Computed values

Tl2Cr3O12 (space group C2/c); r²SCAN+U; total magnetic moment per atom 0.00 μB per atom
Ba2AlPS2 (space group Pnma); DFT-HSE06; calculated Eg^dir 2.02 eV; ρ 4.03 g/cm^3
Bi8In2RhIrTa4O28(010) slab (space group P1); DFT-r2SCAN; surface energy γ 0.84 J/m^2
MoGa2(111) slab (space group Fddd); DFT-r2SCAN; surface energy γ 1.54 J/m^2
Li3BiZn2O6(10-1) slab (space group C2/m); r²SCAN+rVV10; surface energy γ 1.00 J/m^2
KNa3SiO4 (space group P-1); DFT-r2SCAN; bulk elastic modulus 58 GPa
Sb2O3(SO4)2 (space group R32); r²SCAN+rVV10; calculated band gap Eg 3.05 eV
NaMgWN3 (space group Pca2_1); DFT-HSE06; calculated band gap Eg 3.61 eV
FeB-type HfSi (space group Pnma); DFT-r2SCAN; V/N 16.9 Å³/atom; vs lab value: volume 16.97 Å³/atom (diffraction)
Cs5RbPtTe2 (space group Pnma); DFT-r2SCAN; clamped-ion permittivity ε∞ computed with the r2SCAN functional 4.32
Zn23Be8SnTe32 (space group P-42m); HSEsol; calculated band gap Eg 1.44 eV
Ti28Au12Si2C21(001) slab (space group P-1); the study of adsorption in HSE06+D4 (starting from r²SCAN's structures); HSE06+D4 adsorption energy of hydrogen -0.47 eV; HSE06+D4 adsorption energy of chlorine -1.27 eV; ΔE_H* − ΔE_Cl* at the HSE06-D4 level 0.80 eV
Li16Zn8Al16Se37S2(100) slab (space group P1); r²SCAN+rVV10; surface energy γ 0.68 J/m^2
L12 Co3Pt(111) slab, slab: large; RPBE; RPBE ΔE_ads(*O) 0.12 eV
PdCu47Ge6 (space group P1); DFT-r2SCAN; ρ 9.07 g/cm^3; ΔE vs. competing phases 27 meV per atom; atomisation energy per atom 3.89 eV per atom; N(EF) 0.31 per eV per atom
Al2MoO6 (space group P42/mnm), (110) surface; DFT-PBEsol; surface energy γ 0.77 J/m^2